First-principles data

Formula	Space group	System	experimental value	Functional	Remark	Result
As4Se3SBr4	Cm	-	-	PET-OMat-S+D3(BJ) (machine-learned potential)	-	volume 26.1 Å³ per atom
ordered Hf0.5Ti1.5Zn	P4mm	-	-	DFT (PBEsol)	-	density of states within about 0.2 eV of the Fermi level 0.980 states/eV per atom; shear modulus (Hill average) 55.49 GPa; Young's modulus (Hill average) 144.4 GPa; elastic constant C11 183.5 GPa; elastic constant C12 69.34 GPa; elastic constant C13 110.5 GPa
WMoPt2	Cmmm	-	-	DFT-LDA	-	volume 14.8 Å³ per atom
K2MgSnS4	I-42m	-	-	DFT (PBEsol)	-	hole mass (harmonic mean over directions) 1.002 m_e; shear modulus (Hill average) 15.43 GPa; Young's modulus (Hill average) 38.74 GPa; elastic constant C11 49.35 GPa; elastic constant C12 10.47 GPa
TiC	P6/mmm	-	-	DFT (PBEsol)	-	density of states within about 0.2 eV of the Fermi level 0.352 states/eV per atom; Drude plasma energy (mean over directions) 4.858 eV; Drude plasma energy (in the basal plane) 5.010 eV; Drude plasma energy (along c) 4.537 eV; resistivity times mean free path, ρλ (mean over directions) 11.35 10⁻¹⁶ Ω m²; resistivity times mean free path, ρλ (in the basal plane) 11.05 10⁻¹⁶ Ω m²
SrCa3S4	P4/mmm	-	-	BEEF-vdW	-	bulk modulus 52 GPa
α-SnS	Pnma	(010)-plane biaxial strain: +2.4%	unstrained SnS (orthorhombic, Pnma): band gap = 1.08 eV (single crystal, 300 K, indirect, optical absorption)	mBEEF	-	calculated band gap 1.29 eV
Si4C3Ge	P-43m	-3% biaxial strain in the (001) plane	-	r2SCAN+D3(BJ)	doubtful: the k-mesh, or the interpolation on it, may be too coarse	density of states within about 0.2 eV of the Fermi level 0.129 states/eV per atom
IrIn2	C2/m	-	-	DFT (r2SCAN)	-	density of states within about 0.2 eV of the Fermi level 0.422 states/eV per atom
ScBa2TaO6	Amm2	-	-	PET-MAD-S 1.6+D3(BJ) (machine-learned potential)	-	shear modulus (Hill average) 82.99 GPa; Young's modulus (Hill average) 205.1 GPa; Poisson's ratio (Hill average) 0.236; longitudinal speed of sound in a polycrystal 5.809 km/s; transverse speed of sound in a polycrystal 3.415 km/s; elastic Debye temperature 468.5 K
Ga3BP4	Pmm2	-	-	DFT (r2SCAN)	-	volume 17.9 Å³ per atom
cubic Laves phase NbCr2	-	-	-	DFT (PBEsol)	-	lowest optical phonon at the zone centre (negative if imaginary) 195.6 cm⁻¹
NaLiSrSe2	P3m1	-	-	hybrid DFT (HSE06)	-	energy of mixing from Li2SrSe2 and Na2SrSe2 in the P-3m1 structure 30.23 meV/atom
Mg4S5O3	R3	-	-	DFT (r2SCAN)	-	energy of formation -1.38 eV per atom
RbKAuSb	P21/m	in the unit cell of RbKAuAs	-	DFT (r2SCAN)	doubtful	mean electronic relative permittivity 7.110; long-wavelength refractive index (mean over directions) 2.666
HfTe	P63mc	-	-	MS-PBEl	-	volume 26.8 Å³ per atom
Li2TiF6	P-31m	+3.38% shear deformation between [0001] and [1-100]	-	r2SCAN+D3(BJ)	without LO-TO splitting	top optical phonon 612 cm⁻¹
Pb2Sn2HgSe5	Cm	-	-	DFT (r2SCAN)	-	density 7.257 g/cm³; mean distance to the nearest neighbour 2.773 Å; lattice constant a 7.586 Å; lattice constant b 4.334 Å; lattice constant c 17.38 Å; β of the conventional cell 92.44 °
SnSb	R3m	in the unit cell of BiSb	unstrained SnSb (alloy, R-3m): band gap = 0 eV (metallic, no gap)	hybrid DFT (HSE06)	-	calculated band gap 0.00 eV
TaPd2	I4/mmm	-	-	DFT (PBEsol)	-	bulk modulus 231 GPa
VNi5	Cmmm	-	-	DFT (r2SCAN)	without LO-TO splitting	top optical phonon 288 cm⁻¹
rhombohedral Ba2BiSbO6	-	-	-	DD-RSH-CAM	-	calculated smallest direct gap 4.902 eV
CuSeO3	P-1	-	CuSeO3 (phase not stated): band gap = 3.9 eV	r2SCAN+D4	not the ground state	calculated band gap 0.88 eV
Ba2AlBiO6	R-3	on the lattice of Ba2ScBiO6	-	hybrid DFT (HSE06)	-	calculated band gap 0.61 eV